Calculated properties

compound & space group & system & measured & method & remark & volume per atom [Å3/atom] \\
\hline
GeSi$_{7}$ & Cm & - & - & GFN1-xTB (tight binding) & - & 22.3 \\
Ga3AlPAs3 & P3m1 & -2% biaxial strain in the (0001) plane & - & PET-OMat-S+D3(BJ) (machine-learned potential) & - & 21.5 \\
CsGaF$_{4}$ & P4/mmm & - & - & DFT-PBEsol & - & 16.5 \\
TiF$_{2}$ (titanium difluoride) & R3m & - & TiF2 (Fm-3m): volume 11.42 Å³/atom (diffraction) & HSE06+D3 & - & 11.5 \\
TiNb$_{2}$Au$_{9}$ & P$\bar{3}$m1 & - & - & DFT-r2SCAN & - & 17.9 \\
LaScO3 & R3c & - & LaScO3 (Pnma): volume 13.31 Å³/atom (diffraction) & PET-OMAD-S (machine-learned potential) & doubtful & 13.4 \\
TiNbSi$_{4}$ & F222 & - & - & rev-vdW-DF2 & - & 14.5 \\
ZnCdTe2 & Pmc21 & - & - & DFT-PBEsol & - & 30.9 \\
Nb$_{7}$Mo & P4/mmm & - & - & DFT-HSE06 & - & 17.5 \\
GaAl$_{3}$P$_{2}$As$_{2}$ & Amm2 & - & - & TM & - & 21.4 \\
LuInV$_{2}$O$_{8}$ & I$\bar{4}$m2 & - & - & DFT-PBEsol & - & 12.4 \\
Cu$_{5}$In & P$\bar{6}$2m & - & - & MS-B86bl & - & 13.0 \\
Ga$_{4}$PAs$_{2}$Sb & I$\bar{4}$ & - & - & DFT-PBEsol & - & 23.3 \\
TiPt$_{2}$S$_{2}$Se$_{4}$ & P3m1 & - & - & vdW-DF-cx & - & 20.2 \\
TaN$_{2}$F$_{4}$ & P$\bar{1}$ & under uniaxial strain of +3% in the [001] direction & - & rVV10 & - & 17.1 \\
AtCl$_{3}$ & Cmc2$_{1}$ & - & - & r2SCAN+rVV10 & - & 30.6 \\